Simulation summary

Ag2LiScF6 [Fm-3m], at 6 GPa by LDA -> volume per atom 10.9 Å3/atom
Co2CuAl3 [C2/m], -1.2% biaxial strain in the (001) plane by PET-OMat-S (machine-learned potential) -> volume per atom 12.5 Å3/atom
Sn2GeSi3N8 [Pm], -1% biaxial strain in the (001) plane by PBEsol -> volume per atom 12.5 Å3/atom
AgCrSSe [R3m, rhombohedral], under 3 GPa pressure by MACE-MPA-0 (machine-learned potential) -> volume per atom 19.4 Å3/atom
PbGe$_{4}$ [I-4m2, tetragonal], +3.6% (001) biaxial strain by optB88-vdW -> volume per atom 29.2 Å3/atom
Hg2AsCl [P3m1] by MACE-MPA-0 (machine-learned potential) -> volume per atom 31.7 Å3/atom
LiHgP [F-43m], +1% biaxial strain in the (111) plane by r2SCAN+D3(BJ) -> volume per atom 18.9 Å3/atom
SiCO$_{4}$ [P4/nbm, tetragonal] by PBE -> volume per atom 6.9 Å3/atom
CdTiPAs [R3m, rhombohedral] by PET-MAD-S 1.6 (machine-learned potential) -> volume per atom 24.7 Å3/atom
cubic perovskite KNbO$_{3}$, +1% (001) biaxial strain by PBE -> volume per atom 13.3 Å3/atom; vs experiment: unstrained KNbO3 (P4mm): volume 12.98 Å³/atom (diffraction)
Cr [Im-3m, cubic] by MEAM (force field) -> volume per atom 12.0 Å3/atom; vs experiment: volume 11.99 Å³/atom (diffraction)
GeSi3C4 [Pmm2], at 2 GPa by GFN1-xTB (tight binding) -> volume per atom 11.9 Å3/atom
calcite-type MgCO$_{3}$ by revPBE -> volume per atom 10.0 Å3/atom; vs experiment: volume 9.30 Å³/atom (diffraction)
Cd6Sn2Se7Te [Pm] by PBEsol -> volume per atom 23.9 Å3/atom
Sn4C3Ge [R3m] by rVV10 -> volume per atom 19.8 Å3/atom
TiNb$_{5}$W$_{2}$C$_{4}$ [Pm, monoclinic], uniaxially strained by +1.6% along [001] by PET-MAD-S 1.6 (machine-learned potential) -> volume per atom 13.6 Å3/atom